When melilite-type distrontium magnesium disilicate is calculated with DFT (r2SCAN), the unit-cell edge length a is 8.010 Å. In experiments on it, a = 8.011, c = 5.164 Å (295 K, powder XRD). When cubic Laves phase LuFe2 is calculated with r²SCAN0, the unit-cell edge length a is 7.485 Å. Experimentally, it has a = 7.222 Å (C15 Cu2Mg type). When C54 titanium disilicide [Fddd] is calculated with MS2, the unit-cell edge length a is 4.780 Å, the b is 8.218 Å and the unit cell dimension c is 8.508 Å. Measurements on TiSi2 (Fddd) find a = 4.8, b = 8.268, c = 8.552 Å (diffraction, on the paper's own axes). We ran MS2 on orthorhombic KIn(TeO3)2 [Pnma] and found that its unit-cell edge length a is 13.345 Å, its b is 5.847 Å and its unit cell dimension c is 8.309 Å. Experiment gives it a = 13.304, b = 5.834, c = 8.251 Å (298 K, diffraction, on the paper's own axes). We ran PBE+D3 on Cs2AgInCl6 double perovskite [Fm-3m] and found that its unit-cell edge length a is 10.513 Å. As measured, Cs2AgInCl6 (Fm-3m) has a = 10.469 Å (213 K, diffraction). When monoclinic LuCd4O(BO3)3 [Cm] is calculated with DFT (r2SCAN), the unit-cell edge length a is 7.920 Å, the b is 15.716 Å, the unit cell dimension c is 3.444 Å and the unit-cell angle β is 99.70 deg. We ran r²SCAN+D4 on Pt2Si [I4/mmm] and found that its unit-cell edge length a is 3.937 Å and its unit cell dimension c is 5.930 Å. When Pt2Si (I4/mmm) is measured, a = 3.933, c = 5.91 Å (tetragonal). When Zn3In2S6 [P3m1] is calculated with SCAN, the unit-cell edge length a is 3.864 Å and the unit cell dimension c is 18.211 Å. In experiments on it, a = 3.87, c = 18.9 Å (X-ray diffraction).